PET-OMAD-S (machine-learned potential) predicts that V_W^0 (site 1 of 2) in W3TaSe8 (P-6m2, hexagonal) (36-atom supercell, elemental reference states) (remark: doubtful: it includes the strain energy of another functional's geometry) has a defect formation energy of 4.38 eV.
LDA+U gives ZrTi3O8 (C222) an electron effective mass m* of 0.69 m0.
PBE gives V_Se^0 (site 2 of 5) in ordered PtS0.75Se1.25 (P3m1, trigonal) (36 atoms/cell) an average DOS within approximately ±0.4 eV of the Fermi level of 0.244 states/eV per atom.
PBEsol gives ordered Hf0.5Ti0.5N (P4/mmm, tetragonal) a ΔEf of -1.93 eV atom⁻¹.
rev-vdW-DF2 gives a sheet of CdSnS2 (R3m) (2 layers) (remark: doubtful) an IP of 6.44 eV.
PBE predicts that Zn2GaAl3O8 (R-3m) has a unit-cell edge length a of 5.810 Å and a c of 14.40 Å.
PBE0@PBE gives Sn2MgO3(010) surface (P21/m, monoclinic) (thickness t = 6.0 Å) an IP of 5.39 eV.
PBE0@PBE gives a 2D sheet of BiSbSTe2 (R3m, rhombohedral) (2 layers thick) a calculated VBM–CBM gap of 1.39 eV.
PBE predicts that V_Se^0 (site 1 of 5) in a sheet of Sn3SSe5 (27 atoms/cell) has an E_vac − E_CBM of 4.94 eV.
PBEsol gives ordered Hf0.5Zr0.5As2 (Pmn21, orthorhombic) a calculated VBM–CBM gap of 0.00 eV.
LAK predicts that Mn_Ru in AlAgRhRu (F-43m, cubic) (1 out of 8) has an average DOS within approximately ±0.4 eV of the Fermi level of 0.804 states/eV per atom, a spin polarisation in the vicinity of the Fermi level of -26.15 %, a net magnetic moment of the simulation cell (spin only) of 10.56 μB and a maximum local spin moment of 4.093 μB.
PW91 gives Mo_Ru in Al4NiCoRu2 (R-3m, rhombohedral) (1 out of 8) (remark: doubtful: it includes the strain energy of another functional's geometry) a substitution energy E_sub of 2.27 eV.
PBE+D3 gives InAgRbCsBr6 (F-43m, cubic) a calculated VBM–CBM gap of 0.15 eV.
PBE+D3(BJ) predicts that V_Zr^0 in ordered Zr0.5Ti0.5S2 (P-3m1, trigonal) (24-atom supercell at +1% (0001) epitaxial strain) (remark: doubtful: the moment doesn't fit the electron count, so bands are partly filled on this k-mesh) has a net magnetic moment of the simulation cell (spin only) of 2.353 μB and a maximum local spin moment of 0.212 μB.
PBE predicts that palladium monosilicide(001) surface (P213, cubic) (thickness t = 9.8 Å) has a nearest-neighbor distance averaged over all atoms of 2.493 Å, a slab thickness d between the centres of the outermost atoms of 8.072 Å and a minimum atomic pair distance r_min of 2.418 Å.
LDA gives ordered Si0.5Ge0.5 (Pmma, orthorhombic) a calculated VBM–CBM gap of 0.33 eV. When Si0.5Ge0.5 (alloy, amorphous) is measured, the optical gap is 1.45 eV (film, hydrogenated a-Si,Ge:H, about 50 at.% Ge, glow discharge, Tauc plot).
rigid-ion Morse (force field) gives perovskite magnesium metagermanate (Pnma, orthorhombic) a polycrystalline shear modulus in the Voigt-Reuss-Hill approximation of 125.9 GPa, a Hill-averaged Young's modulus of 317.0 GPa, a ν_VRH of 0.259, a speed of sound (longitudinal, polycrystalline) of 8.692 km s⁻¹, an aggregate shear-wave velocity VS of 4.957 km s⁻¹ and a Debye temperature from elastic constants of 777.4 K. In experiments on MgGeO3 (ilmenite structure, R-3), the longitudinal speed of sound is 7.97 km/s (polycrystal) and the transverse speed of sound is 4.21 km/s (polycrystal).
r2SCAN+D3(BJ) predicts that As_Se (site 2 of 3) in Pt2ZrSe6 (P-3m1, trigonal) (1 out of 24) has a substitution energy E_sub of 0.57 eV.
HSE06 predicts that ordered MgTe0.375S0.125Se0.5 (R-3m, rhombohedral) has a calculated VBM–CBM gap of 1.35 eV.
LDA gives rock-salt AgBr (Fm-3m) an average volume per atom of 22.2 Å³/atom. Experiment gives AgBr (Fm-3m) a volume of 24.07 Å³/atom (diffraction).
r2SCAN gives Sn6W2Mo (C222, orthorhombic) a mixing energy relative to MoSn2 and WSn2 in the P6222 structure of -2.954 meV/atom.
BLYP predicts that Nb_Zr (site 2 of 3) in Zr2HfN3 (P-3m1, trigonal) (with 25% niobium) has an average DOS within approximately ±0.4 eV of the Fermi level of 0.337 states/eV per atom.
PBE predicts that TaTiC2(11-20) surface (R-3m, rhombohedral) (thickness t = 4.7 Å) has a nearest-neighbor distance averaged over all atoms of 2.144 Å, a slab thickness d between the centres of the outermost atoms of 3.147 Å and a minimum atomic pair distance r_min of 2.090 Å.
r2SCAN+rVV10 gives WTaS2Se2 (Pm, monoclinic) an average DOS within approximately ±0.2 eV of the Fermi level of 0.416 states/eV per atom.
PBE+D3(BJ) predicts that a 2D sheet of indium monosulfide (P63/mmc, hexagonal) (4 layers thick) has a nearest-neighbor distance averaged over all atoms of 2.529 Å, a thickness t measured between outermost atomic centres of 29.41 Å and a mean interlayer spacing ⟨d⟩ of 8.079 Å.
PBE gives LaY5Nb2O14 (C2/m) a reciprocal of the direction-averaged inverse hole effective mass of 1.962 m0.
GLLB-SC predicts that a 2D sheet of ordered Hf0.75Zr0.25Se0.25S1.75 has a reciprocal of the direction-averaged inverse hole effective mass of 0.297 m0.
CHGNet 0.3.0 (machine-learned potential) gives FeBi2ScO6 (R3, rhombohedral) (remark: not the ground state) a K0 of 85 GPa.
LAK predicts that a 2D sheet of Bi2Pb3Sb4Te12 (remark: doubtful: it includes the strain energy of another functional's geometry) has a mixing energy relative to isostructural PbBi2Te4 and PbSb2Te4 sheets of -1.320 meV/atom.
PBE predicts that AgIr (P-6m2, hexagonal) has an average DOS within approximately ±0.4 eV of the Fermi level of 1.039 states/eV per atom.
PBEsol predicts that ZB indium(III) phosphide(110) surface (thickness t = 12.5 Å) has an E_vac − E_CBM of 4.12 eV. In the lab, it shows an electron affinity of 4.38 eV (single crystal, (110) face, photoelectric threshold minus gap).
r2SCAN predicts that MoTaN2 (P-3m1, trigonal) has an average DOS within approximately ±0.2 eV of the Fermi level of 0.377 states/eV per atom and an avg. Fermi velocity vF of 6.405 10⁵ m/s.